DFT results

Formula; Space group; Case; Theory; Remark; Highest Γ-point phonon frequency [cm-1]; experimental value
Au2AgZn; P4/mmm; at 12 GPa; PBEsol; without LO-TO splitting; 211; -
Cd3Zn2S5; I-4m2; -; PBEsol; without LO-TO splitting; 310; -
CaC4O4; I41/amd; -; PBEsol; without LO-TO splitting; 2232; -
CaAuInGa; C2/m; -; PET-OMat-S (machine-learned potential); without LO-TO splitting; 185; -
Li3LaAs2; P-3m1; -; PET-OMat-S (machine-learned potential); without LO-TO splitting; 404; -
InAl3N3As; Pm; -; PBEsol; without LO-TO splitting; 706; -
NiAu2In4 intermetallic; #166; -; PBEsol; without LO-TO splitting; 226; -
Li2TeI6; P-31m; -; HSE06+D3; without LO-TO splitting; 241; -
RhNi intermetallic; #123; -; PET-OMAD-S (machine-learned potential); without LO-TO splitting; 267; -
Fe3Ga intermetallic; #71; +2% strain applied along the [010] axis; PET-OMat-S (machine-learned potential); without LO-TO splitting; 276; -
MgCdSe2 (magnesium cadmium selenide); #31; -; PBEsol; without LO-TO splitting; 270; -
W4Se5Te3; P3m1; -; r2SCAN+rVV10; without LO-TO splitting; 301; -
Te3SeO8; C2; at 8 GPa; PBEsol; without LO-TO splitting; 769; -
Mg5SeTe4; I-4m2; on the lattice of Mg5STe4; r2SCAN; without LO-TO splitting; 301; -
Ga8PAs3Sb4; #160; -; PET-MAD-S 1.6 (machine-learned potential); without LO-TO splitting; 355; -
SnGe6Pb; #160; -; PBEsol; without LO-TO splitting; 259; -
K2GaYO4; P2/m; -; HISS+SOC; without LO-TO splitting; 582; -
TlSbF6; R-3; -; PET-MAD-S 1.6 (machine-learned potential); without LO-TO splitting; 627; -
wurtzite zinc oxide; #186; +3% shear, axes [1-100] and [11-20]; PBEsol; without LO-TO splitting; 530; ZnO (P63mc): highest zone-centre phonon = 552 cm⁻¹ (the silent B1 mode, at 10 K, by inelastic neutron scattering, on a single crystal)
MoPt6Zn; P4/mmm; -; PBEsol; without LO-TO splitting; 216; -
defect chalcopyrite cadmium aluminum selenide; -; using the MgAl2Se4 cell parameters; PET-OMat-S (machine-learned potential); without LO-TO splitting; 364; -
HgZnCdSe3 (mercury zinc cadmium selenide); #9; -1% strain applied along the [010] axis; HSE06; without LO-TO splitting; 206; -
Sn2Ge2Se3Te; #6; +4.5% strain applied along the [010] axis; rVV10; without LO-TO splitting; 189; -
TaNi6In intermetallic; #187; -; PET-OMat-S (machine-learned potential); without LO-TO splitting; 269; -
TiIr7 intermetallic; #225; +2% (001) biaxial strain, out-of-plane dimension fixed; PET-OMat-S (machine-learned potential); without LO-TO splitting; 182; -
K2Sn2Se5O; #1; -; MACE-MPA-0 (machine-learned potential); without LO-TO splitting; 495; -
wurtzite indium arsenide; -; +1.6% strain along the [0001] axis, no transverse cell relaxation; GFN1-xTB (tight binding); without LO-TO splitting; 226; InAs (P63mc): highest zone-centre phonon = 217.2 cm⁻¹ (nanostructure, 78 K, Raman scattering)
SrV2PdS8 (strontium vanadium palladium sulfide); #147; -; PET-MAD-S 1.6 (machine-learned potential); without LO-TO splitting; 512; -
GaAl3As4 (gallium aluminum arsenide); #6; -; PBEsol; without LO-TO splitting; 359; -
Ti5Mo3 intermetallic; #229; -; EAM (force field); without LO-TO splitting; 324; -
CuAgS4O10; P-1; -; MACE-MPA-0+D3(BJ) (machine-learned potential); without LO-TO splitting; 961; -
Li2Ga2S3Se; #5; -; PBEsol; without LO-TO splitting; 379; -